According to PBEsol, zinc blende Si$_{0.5}$Ge$_{0.5}$ (space group No. 216) has a volume of 21 Å³ per atom.
At the SevenNet-l3i5 (machine-learned potential) level, monoclinic Ni$_5$Pt (space group No. 12) shows a volume of 12 Å³ per atom.
According to SevenNet-l3i5 (machine-learned potential), orthorhombic ordered Sn$_{0.25}$Si$_{0.75}$ (space group No. 31) has a volume of 24 Å³ per atom.
According to LDA, trigonal Br$_6$PbZr (space group No. 149) has a volume of 32 Å³ per atom.
According to WC, monoclinic barium disulfide (space group No. 15) has a volume of 29 Å³ per atom. In the lab, it shows a volume of 29.04 Å³/atom (diffraction).
At the PET-MAD-S 1.6 (machine-learned potential) level, monoclinic CGe$_4$PbSi$_3$Sn (space group No. 8) shows a volume of 22 Å³ per atom.
At the PBEsol level, Fe2SeO6 (space group P42/mnm) (remark: not the ground state) shows a volume of 9 Å³ per atom.
At the PBEsol level, hexagonal zinc telluride (space group No. 186) shows a volume of 28 Å³ per atom. In the lab, it shows a volume of 27.59 Å³/atom (diffraction).
According to PBEsol, PdAuIn4Sb4 (space group C222) has a volume of 24 Å³ per atom.
At the r²SCAN level, KYCdN2 (space group P-4m2) shows a volume of 22 Å³ per atom.
According to SevenNet-l3i5 (machine-learned potential), rhombohedral magnesium tin nitride (space group No. 160) has a volume of 15 Å³ per atom.
According to PBEsol, Ge3Sn3N8 (space group R-3m) has a volume of 12 Å³ per atom.
According to PET-OMat-S (machine-learned potential), cubic In$_3$LiP$_4$Sr (space group No. 215) has a volume of 27 Å³ per atom.
At the LDA level, orthorhombic ordered Ta$_{0.5}$Nb$_{0.5}$N (space group No. 44) shows a volume of 10 Å³ per atom.
According to PBEsol, anti-Ruddlesden-Popper Ca$_4$OP$_2$ has a volume of 21 Å³ per atom.
According to PBE, rutile SnO2 (space group P42/mnm) has a volume of 13 Å³ per atom. When SnO2 (P42/mnm) is measured, the volume is 11.91 Å³/atom (diffraction).
According to PBEsol, orthorhombic Co$_2$Si$_2$TaTi (space group No. 31) has a volume of 13 Å³ per atom.
At the non-SCC DFTB (tight binding) level, monoclinic silicon(IV) oxide (space group No. 4) shows a volume of 14 Å³ per atom. Experiment gives SiO2 (P3221) a volume of 12.56 Å³/atom (diffraction).
According to PET-OMat-S (machine-learned potential), L12 Fe$_3$Ni (space group No. 221) has a volume of 10 Å³ per atom.
At the PBEsol level, Sn2SeS (space group C2/m) shows a volume of 25 Å³ per atom.
According to PET-OMat-S (machine-learned potential), monoclinic Al$_7$As$_4$P$_3$ (space group No. 5) has a volume of 22 Å³ per atom.
According to PET-MAD-S 1.6 (machine-learned potential), rhombohedral ordered AlP$_{0.75}$As$_{0.25}$ (space group No. 160) has a volume of 21 Å³ per atom.
At the LDA level, rhombohedral GeSb$_2$Se$_4$ (space group No. 160) shows a volume of 24 Å³ per atom.
According to AM05, gallium mononitride has a volume of 11 Å³ per atom. When it is measured, the volume is 11.52 Å³/atom (diffraction).